With r2SCAN meta-GGA, we obtain for the Ta-Ni compound Ta4Ni in I4/m a density of 15.54 g/cm³, a mean distance to the nearest neighbour of 2.752 Å, a lattice constant a of 7.109 Å, a lattice constant c of 3.308 Å and a mean distance from the Ni site to its 8 nearest neighbours of 2.752 Å.
Calculations on the Zr-Ga compound Zr3Ga4 in Immm with DFT (PBEsol) yield a formation energy of -0.6 eV/atom.
Calculations on the Ta-Cr compound Ta3Cr5 in P4/mmm with MACE-MPA-0 (machine-learned potential) yield a lowest optical phonon at the zone centre (negative if imaginary) of 52.51 cm⁻¹.
Calculations on the rubidium vanadium telluride Rb3VTe4 in I-43m (on the lattice of K3VTe4) with DFT-LDA yield a theoretical smallest direct gap of 0.499 eV.
Calculations on Rb4KNaLi2Te4 in I-42m with TPSSh yield a theoretical smallest direct gap of 2.899 eV.
With rVV10, we obtain for Cu2ZnGeSe4 in Pmn21 a volume of 23 Å³/atom. Measurements on Cu2ZnGeSe4 (I-42m) find a volume of 21.73 Å³/atom (diffraction).
Calculations on K2AgAuS2 in P-6m2 (P-6m2 order with 0% unlike pairs) with r2SCAN meta-GGA yield a volume of 25 Å³/atom.
Calculations on SnGeSi2O8 in P3 with HSE06@PBE yield a theoretical band gap of 5.3 eV.
Calculations on the platinum fluoride PtF2 in Pa-3 with BEEF-vdW yield a theoretical band gap of 0.0 eV.
With PBEsol+DMFT, we obtain for the Co-Pd-Fe compound Co2PdFe4 in I4mm a largest lasting moment of a d shell in the paramagnet of 2.354 μB and a largest instantaneous moment of a d shell of 2.655 μB.
Calculations on the sodium manganese tin oxide Na2MnSnO4 in P2/m (spins alternating (100) planes) with r2SCAN meta-GGA yield a largest spin moment on one atom of 4.512 μB and an energy relative to the ferromagnetic start of -4.52 meV per Mn atom.
With SOGGA, we obtain for the niobium germanide Nb7Ge in I4/mmm (-3% uniaxial strain along [110]) a density of states within about 0.2 eV of the Fermi level of 1.147 states/eV per atom.
With RPA@r²SCAN, we obtain for ordered TaSi0.5Ge1.5 in C2 a formation energy of -0.2 eV/atom.
With DFT-LDA, we obtain for FeCoPCl in Pmm2 (on the lattice of FeCoPBr) a density of states within about 0.2 eV of the Fermi level of 0.691 states/eV per atom and a mean Fermi velocity of 2.134 10⁵ m/s.
With r2SCAN meta-GGA, we obtain for the strontium lithium sulfide SrLi2S2 in I41/amd a volume of 23 Å³/atom.
With PET-OMat-S (machine-learned potential), we obtain for the platinum nickel silicide PtNi5Si6 in Pmm2 (remark: doubtful; without LO-TO splitting) a highest zone-center phonon frequency of 408 cm-1.
Calculations on the Ni-Au-In compound Ni2AuIn in P4/mmm with r2SCAN meta-GGA yield a volume of 14 Å³/atom.
Calculations on Ir7Ga in Fm-3m with GFN1-xTB (tight binding) yield a volume of 15 Å³/atom.
Calculations on the strontium magnesium gallium arsenide Sr2MgGa2As4 in C2/m (+4.5% shear strain between [100] and [010]) with MACE-MPA-0 (machine-learned potential) yield an energy relative to the unstrained cell of 3.006 meV/atom and a shear stress of 0.886 GPa.
With r2SCAN meta-GGA, we obtain for LiICl2 in P63/mmc (at 1 GPa) a hole mass (harmonic mean over directions) of 0.840 m_e and a median energy of the optical transitions of 6.470 eV.
With MACE-MPA-0+D3(BJ) (machine-learned potential), we obtain for the yttrium tantalum niobium oxide Y2TaNbO8 in P2 a formation energy of -3.4 eV/atom.
With HSE06 hybrid DFT, we obtain for Na4ZnBi2 in R-3m a theoretical smallest direct gap of 0.804 eV.
With MACE-MPA-0+D3(BJ) (machine-learned potential), we obtain for Cd2AlIn3S8 in R-3m a formation energy of -0.8 eV/atom.
With r2SCAN meta-GGA, we obtain for the cadmium tin sulfide CdSnS in P3m1 (+2.4% biaxial strain in the (0001) plane) a volume of 24 Å³/atom.
Calculations on KSbF6 in Fm-3m (+0.5% uniaxial strain along [001]) with DFT-LDA yield an energy relative to the unstrained cell of -0.135 meV/atom and a uniaxial stress, positive in tension of 0.289 GPa.
Calculations on the La-Cd-Sn compound La5Cd2Sn in I4/mcm (-3.6% biaxial strain in the (001) plane, other dimensions held) with HSE06 hybrid DFT yield a density of states within about 0.4 eV of the Fermi level of 0.976 states/eV per atom, an energy relative to the unstrained cell of 26.86 meV/atom and a mean in-plane stress, positive in tension of -3.876 GPa.
Calculations on Lu5CuSe6S2 in R3m with BLYP yield a mean electron effective mass of 0.48 m_e.
Calculations on the lithium tantalum niobium oxide Li4Ta3NbO12 in Im-3m with HSE06 hybrid DFT yield a theoretical band gap of 3.5 eV. Experiment gives LiNb0.25Ta0.75O3 (alloy, R3c) a band gap of 4.18 eV (diffuse reflectance).
With r2SCAN meta-GGA, we obtain for HfSiC2 in P63mc (remark: doubtful) a formation energy of -0.2 eV/atom.
With HSE06 hybrid DFT, we obtain for the cerium gallium aluminum silicide Ce2GaAl4Si in Amm2 a density of states within about 0.2 eV of the Fermi level of 0.686 states/eV per atom.
Calculations on RuRhNi2Cu8 in I4/mmm with r2SCAN meta-GGA (remark: doubtful) yield a spin polarisation near the Fermi level of -3.68 %.
Calculations on the barium tin oxide BaSn2O3 in C2/c with MACE-MPA-0 (machine-learned potential) yield a volume of 22 Å³/atom.